DFT results

We ran DFT-PBEsol on a Cu dopant on a Ru site in RuNiAl₂ in P4/mmm (1 in 8) and found that its DOS near E_F (about ±0.4 eV) is 0.374 states/eV per atom.
When the (110) surface of thortveitite-type In2Ge2O7 in C2/m (15.7 Å film) is calculated with DFT (LDA) (remark: doubtful: it includes the strain energy of another functional's geometry), the surface formation energy is 1.20 J/m2.
We ran DFT-PBEsol on a neutral Zn vacancy (site 2 of 2) in 4H-zinc(II) sulfide (32-atom cell) and found that its average outward movement of the atoms coordinating the defect site is -0.065 Å and its greatest distance moved by any host atom is 0.115 Å.
We ran PBE+D3(BJ) on the (111) surface of Mg₃Bi in Pm-3m (13.2 Å film) and found that its calculated VBM–CBM gap is 0.00 eV.
We ran DFT-PBE on ZrGe₂Si₃N₈ in Pm and found that its ρ_calc is 4.140 g/cm³, its average nearest-neighbor distance ⟨d_NN⟩ is 1.790 Å, its a is 8.012 Å, its b-axis length is 3.065 Å, its lattice parameter c is 8.049 Å and its cell angle beta (conventional cell) is 118.6 deg.
When the (110) surface of rock-salt NbC in Fm-3m (11.0 Å film) is calculated with DFT-PBEsol, the work function is 3.97 eV. In experiments on NbC (Fm-3m), the work function is 4.1 eV.
We ran DFT-PBEsol on a neutral Nb vacancy in TaNbC2 in R-3m (28-atom cell, from the pure elements) and found that its defect formation energy is 4.48 eV.
When a Mg dopant on a Zn site in ilmenite-type zinc metagermanate (1 in 8) is calculated with DFT-PBE, the substitutional energy is -2.95 eV.
We ran SCAN on a neutral Pb-on-Sb antisite defect in Pb₅Sb in R32 (24-atom cell) and found that its DOS near E_F (about ±0.4 eV) is 0.521 states/eV per atom.
When a neutral Si vacancy (site 5 of 5) in SnSi₅ in P31m (36-atom cell, Si-rich) is calculated with PET-OMat-S (machine-learned potential), the defect formation energy is 3.51 eV.
We ran DFT (LDA) on the (100) surface of PtNiGeSi in Pmn2₁ (7.1 Å film) and found that its DOS near E_F (about ±0.2 eV) is 0.444 states/eV per atom.
We ran DFT-PBEsol on the (11-20) surface of CoFe in P-6m2 (7.3 Å film) and found that its average nearest-neighbor distance ⟨d_NN⟩ is 2.320 Å, its extent of the slab's atomic coordinates along the surface normal is 6.779 Å and its shortest nearest-neighbor distance is 2.285 Å.